Compound	Space group	Case	Functional	Remark	Result	expt.
Ni₂GeSi(010) slab	P2₁/m, No. 11	3.4 Å thick	DFT-PBE	doubtful: it includes the strain energy of another functional's geometry	surface energy 1.41 J/m²	-
hafnium digermanide(001) slab	Cmcm, No. 63	7.4 Å thick	DFT (LDA)	-	mean distance to the nearest neighbour 2.601 Å; distance between the film's outermost nuclei 5.774 Å; shortest distance between two atoms 2.515 Å	-
AgAuPdSn(100) slab	Pmn2₁, No. 31	4.7 Å thick	DFT-PBEsol	-	mean distance to the nearest neighbour 2.794 Å; distance between the film's outermost nuclei 2.595 Å; shortest distance between two atoms 2.770 Å	-
Ga2AlN3	P3m1	neutral N interstitial, 36-atom cell	HSE06@PBE	doubtful	calculated widest gap near the Fermi level 1.964 eV	Ga2AlN3 (alloy, P63mc): band gap = 4.09 eV (film, photoluminescence peak)
Sn₂CGe	R3m, No. 160	-	DFT-PBEsol	-	lattice constant a 3.899 Å; lattice constant c 19.84 Å; density 6.141 g/cm³; mean distance to the nearest neighbour 2.316 Å; shortest distance between two atoms 2.197 Å	-
YIr2Si2	I4/mmm	Sn substituting for Si, 1 in 10	r2SCAN+SOC	doubtful: it includes the strain energy of another functional's geometry	substitution energy 2.00 eV	-
α-GeSe	Pnma	-	DFT (LDA)	-	electron effective mass 0.20 electron masses	-
Ga₃PO₇	R3m, No. 160	neutral O vacancy defect (3-fold site), vs. pure elements, 33 atoms/cell	DFT-PBEsol	-	formation energy 4.61 eV	-
MgZn₃Sn₂O₈	Pm, No. 6	-	DFT-PBE	-	density 5.793 g/cm³; mean distance to the nearest neighbour 1.978 Å; lattice constant a 5.264 Å; lattice constant b 3.276 Å; lattice constant c 9.738 Å; β of the conventional cell 90.91 °	-
Mg₂CdZn₂O₅	R3m, No. 160	neutral Cd-on-Zn antisite (site 1 of 2), vs. pure elements, 30 atoms/cell	DFT-PBE	-	formation energy 1.02 eV	-
zirconium monobromide	R3̄m, No. 166	2D sheet, 1-layer-thick film	DFT-PBEsol	doubtful	work function 3.52 eV	-
In5GaP6	Pm	-	DFT (LDA)	-	volume 23.9 Å³ per atom	-
In₃AlN₄	Pm, No. 6	O at the N position (next to 1 Al and 3 In), sublattice concentration 1/16	DFT-r2SCAN	-	calculated widest gap near the Fermi level 0.561 eV; calculated gap between filled and empty levels 0.000 eV	-
TaVN2	Imm2	(100) surface, 8.5 Å film	DFT-r2SCAN	-	work function 4.41 eV	-
In2PSb	P3m1	neutral Sb-on-In antisite (next to 1 P and 3 Sb), 36-atom cell	DFT-PBE	doubtful	net spin moment of the cell 0.498 μB; largest spin moment on one atom 0.076 μB	-
HfSnMoS6	-	sheet	revPBE	doubtful: the gap is so narrow that the bands may be inverted	electron effective mass 0.43 electron masses	-